compound & space group & system & method & remark & volume [Å³/atom] & experimental value \\
\hline
NiSbSn & R-3m, #166 & -0.5% biaxial strain in the (0001) plane & DFT (PBEsol) & - & 20.4 & - \\
Pb$_6$GeSi$_5$ & P3m1, #156 & - & DFT (PBEsol) & - & 29.6 & - \\
Nb$_3$Se & Pm-3n, #223 & - & PET-OMAD-S (machine-learned potential) & - & 16.6 & - \\
Cu$_2$SiSe$_3$ & Cc, #9 & - & DFT (PBEsol) & - & 20.3 & - \\
ordered ZnS$_{0.125}$Se$_{0.875}$ & P3m1, #156 & - & PET-OMat-S (machine-learned potential) & - & 23.2 & - \\
CeOI$_2$ & R3m, #160 & - & rev-vdW-DF2 & - & 27.2 & - \\
PdAu5Ga2Bi2 & P3m1 & - & PET-OMat-S (machine-learned potential) & doubtful: it relaxed to a cell whose proportions differ from the given one's by over 8% & 22.7 & - \\
ZnSe & R-3m, #166 & - & rev-vdW-DF2 & - & 25.2 & ZnSe (F-43m): volume 22.76 Å³/atom (diffraction) \\
CrZn$_3$Se$_4$ & P-43m, #215 & spins alternating (110) planes & DFT (PBEsol) & - & 22.4 & - \\
Mg$_4$In$_2$AsPN$_8$ & Pm, #6 & - & PET-OMat-S (machine-learned potential) & - & 12.7 & - \\
Ca$_3$ScAu$_4$ & P4/mmm, #123 & -4.5% biaxial strain in the (001) plane & PET-MAD-S 1.6 (machine-learned potential) & - & 21.5 & - \\
ordered Cd$_{0.5}$Hg$_{0.5}$Se & P4/mmm, #123 & at 0.5 GPa & PET-MAD-S 1.6 (machine-learned potential) & - & 23.4 & - \\
C$_7$H$_6$N$_2$ & P2$_1$, #4 & at 0.5 GPa & HSE06+D3 & - & 9.2 & C7H6N2 (P21) at ambient pressure: volume 9.55 Å³/atom (110 K, diffraction) \\
ordered Sn$_{0.2}$Si$_{0.8}$ & I-4m2, #119 & -2% biaxial strain in the (001) plane & DFT (PBEsol) & - & 22.0 & - \\
ordered Al$_{0.5}$Ga$_{0.5}$Te & Cm, #8 & - & HSE06+D3 & - & 31.3 & - \\
MoCo$_4$Al$_5$ & P4/mmm, #123 & -1% biaxial strain in the (100) plane & r2SCAN meta-GGA & - & 11.9 & - \\
SiBr$_4$ & C2/c, #15 & at 8 GPa & rVV10 & - & 24.2 & SiBr4 (P21/c) at ambient pressure: volume 33.91 Å³/atom (147 K, diffraction) \\
TaV$_5$Nb & P-1, #2 & at 20 GPa & r2SCAN meta-GGA & - & 13.4 & - \\
Mg$_2$SiSe$_4$ & Fd-3m, #227 & - & DFT (PBEsol) & - & 22.0 & - \\
Mo$_4$AlGeC$_2$ & P-6m2, #187 & +1.2% biaxial strain in the (10-10) plane & r2SCAN+rVV10 & - & 13.4 & - \\
Ti$_3$Ga & Cmcm, #63 & - & DFT (PBEsol) & - & 15.7 & Ti3Ga (P63/mmc): volume 16.54 Å³/atom (diffraction) \\
PdCu2Ag & P4/mmm & - & DFT-LDA & - & 13.1 & - \\
Be$_3$Hg$_3$SeTe$_5$ & P3m1, #156 & - & DFT (PBEsol) & - & 27.1 & - \\
SbPTe & P4/nmm, #129 & - & HSE06+D3(BJ) & - & 23.0 & - \\
Cs$_2$RbCoO$_6$ & Fm-3m, #225 & - & DFT-LDA & doubtful: the run may have ended in a false, metastable or unconverged electronic or spin state & 17.3 & - \\
LaGeTeO$_6$ & P312, #149 & - & r2SCAN meta-GGA & - & 13.7 & - \\
CsCl-type CdO & - & at 12 GPa & M06-SX & - & 11.4 & CdO (Fm-3m) at ambient pressure: volume 12.94 Å³/atom (diffraction) \\
URhAl & P-62m, #189 & - & PET-OMat-S (machine-learned potential) & - & 18.7 & volume 18.79 Å³/atom (diffraction) \\
Ba$_2$PtAl & R3m, #160 & - & DFT (PBEsol) & - & 36.6 & - \\
Ce2FeNiN & P4/mmm & - & r2SCAN meta-GGA & - & 17.3 & - \\
Li4Ag & I4/m & - & SevenNet-l3i5 (machine-learned potential) & - & 17.3 & - \\
ordered In$_{0.5}$Al$_{0.5}$P$_{0.5}$Sb$_{0.5}$ & P3m1, #156 & - & DFT (PBEsol) & - & 26.9 & - \\